[LDA] Mn-Al-Zn compound Mn₂AlZn (P4/mmm, no. 123): density of states within about 0.2 eV of the Fermi level = 0.672 states/eV per atom, mean Fermi velocity = 3.217 10⁵ m/s, spin polarisation near the Fermi level = -11.96 %, largest spin moment on one atom = 2.254 μB
[PBEsol] Sc-Ni-Zn compound Sc₃Ni₂Zn (P4/mmm, no. 123): formation energy = -0.46 eV/atom
[AM05] InAl2As2Sb (Cm): volume = 27.0 Å³/atom
[optB88-vdW] VK₂Cl₃F (Immm, no. 71), spins alternating (001) planes (remark: doubtful: the gap is so narrow that the bands may be crossed or inverted): calculated band gap = 0.14 eV
[HSE12] La3SnC2 (I4/mmm): density of states within about 0.2 eV of the Fermi level = 0.185 states/eV per atom
[rev-vdW-DF2] N (Immm), at 1.5 GPa (remark: doubtful: two programs disagree under rev-vdW-DF2): hole mass (harmonic mean over directions) = 4.582 m_e
[LDA] SnTe (P63/mmc): volume = 31.1 Å³/atom [observed: SnTe (Fm-3m): volume 31.55 Å³/atom (diffraction)]
[HSE06+D3] C₆H₁₆O₁₄ (P1̄, no. 2), at 0.5 GPa: longest distance from H to its first shell of neighbours = 1.003 Å, change in volume = -1.461 %
[PBEsol+SOC] Co-Au-Sn compound Co₂AuSn (P4/mmm, no. 123): magnetic moment = 0.30 μB/atom
[PBEsol] lanthanum lithium cadmium arsenide LaLiCdAs₂ (P3m1, no. 156), +1.5% biaxial strain in the (0001) plane (remark: doubtful): electron effective mass = 0.19 m_e
[r2SCAN] vanadium manganese tin silicide V₂MnSn₅Si (C2, no. 5), +1.2% biaxial strain in the (001) plane: longest distance from Mn to its first shell of neighbours = 3.187 Å, strain normal to the (001) plane = -1.523 %
[r²SCANh] wurtzite ZnO (P63mc), -2.4% biaxial strain in the (10-10) plane: calculated band gap = 2.11 eV [observed: unstrained ZnO (P63mc): band gap 3.37 eV (powder, 10 K, photoluminescence)]
[HSE06] SnPb₄Se₂Te₃ (R3m, no. 160), at 4 GPa: calculated band gap = 0.45 eV
[r2SCAN] zinc zirconium oxide ZnZrO₃ (R3c, no. 161): volume = 11.7 Å³/atom
[PBEsol] Ti-Ni-Cu compound TiNiCu₂ (P4/nmm, no. 129) (remark: without LO-TO splitting): highest zone-center phonon = 291 cm-1
[PBEsol] Rh-Co-Ag compound Rh₃Co₄Ag (Cm, no. 8): magnetic moment = 0.99 μB/atom